Simulation summary

formula; symmetry; system; method; remark; result; observed
Mg6Ga2N; Fm-3m, no. 225; -; HSE12s; -; calculated VBM–CBM gap 0.0 eV; -
Zr4Ga2CN; P-3m1, no. 164; -; DFT-HSE06; doubtful: it includes the strain energy of another functional's geometry; formation energy -1.1 eV atom⁻¹; -
Cd2HgZnSe3S; Pmm2, no. 25; -; BEEF-vdW; -; average volume per atom 28 Å3/atom; -
HfS3; P21/m, no. 11; under uniaxial strain of +2% in the [100] direction; DD-RSH-CAM; -; calculated smallest direct gap 2.244 eV; HfS3 (monoclinic ZrSe3-type, P21/m): smallest direct gap = 2.3 eV (nanostructure, UV-vis-NIR absorption)
Mg2ScPd3; P4/mmm; -; SG4; -; density of states within about 0.2 eV of the Fermi energy 0.474 states/eV per atom; -
PtS2Cl2; C2/m, no. 12; -; rev-vdW-DF2; -; electron effective mass 1.04 m0; -
GaAl2P3; P3m1, no. 156; under uniaxial strain of +3% in the [0001] direction; DFT (LDA); -; "E(ε) − E(0) 8.514 meV per atom; σ_uniaxial (tensile > 0) 4.558 GPa"; -
Y2Ni4SnSi3; Amm2, no. 38; -; DFT-HSE06; -; average volume per atom 16 Å3/atom; -
K2Li2SeTe; P4mm, no. 99; -; PET-OMAD-S (machine-learned potential); -; compression modulus 22 GPa; -
ZnAl2Se4; P-42m, no. 111; -; DFT-PBEsol; -; static relative permittivity 9; -
Rb4Li4Te3Se; I4mm; -; DFT-PBEsol; -; average volume per atom 30 Å3/atom; -
Sr2NbSnO6; I4/m, no. 87; -; WC; -; calculated VBM–CBM gap 0.0 eV; -